{"compound": "CaGdTl2", "space_group": "Fm-3m", "method": "r2SCAN meta-GGA", "total magnetic moment per atom [μ_B/atom]": 0.00}
{"compound": "trigonal AsSYZn", "space_group": "P3m1", "method": "HSE06+D3", "total magnetic moment per atom [μ_B/atom]": 0.00}
{"compound": "tetragonal RbMnAs (rubidium manganese arsenide)", "space_group": "P4/nmm", "method": "r2SCAN+rVV10", "total magnetic moment per atom [μ_B/atom]": 0.00}
{"compound": "monoclinic BaRuIrB₂ (barium ruthenium iridium boride)", "space_group": "C2/c", "method": "r2SCAN meta-GGA", "total magnetic moment per atom [μ_B/atom]": 0.00}
{"compound": "monoclinic Se₄Te₄Y₅", "space_group": "C2/m", "method": "r2SCAN+rVV10", "total magnetic moment per atom [μ_B/atom]": 0.00}
{"compound": "tetragonal RbAlSi (rubidium aluminum silicide)", "space_group": "P4/nmm", "method": "r2SCAN+rVV10", "total magnetic moment per atom [μ_B/atom]": 0.00}
{"compound": "Na2SiB3", "space_group": "R-3m", "method": "r2SCAN+rVV10", "total magnetic moment per atom [μ_B/atom]": 0.00}
{"compound": "Ni3Pd", "space_group": "P2/m", "method": "r2SCAN meta-GGA", "total magnetic moment per atom [μ_B/atom]": 0.67, "measured": "Ni0.75Pd0.25 (alloy, Fm-3m): saturation moment per atom 0.59 μB"}
{"compound": "monoclinic Ba₂F₂Hg₂LiRbS₂Se₂", "space_group": "C2/m", "method": "r2SCAN+rVV10", "total magnetic moment per atom [μ_B/atom]": 0.00}
{"compound": "monoclinic Cd₃HgSe₄Te₂Zn₂", "space_group": "Pm", "method": "r2SCAN+rVV10", "total magnetic moment per atom [μ_B/atom]": 0.00}
{"compound": "tetragonal In₇MoSb₁₆Sn₄Zn₄", "space_group": "P4̄", "method": "r2SCAN+rVV10", "total magnetic moment per atom [μ_B/atom]": 0.09}
{"compound": "NaAl7Ge", "space_group": "P4/nmm", "method": "r2SCAN+rVV10", "total magnetic moment per atom [μ_B/atom]": 0.00}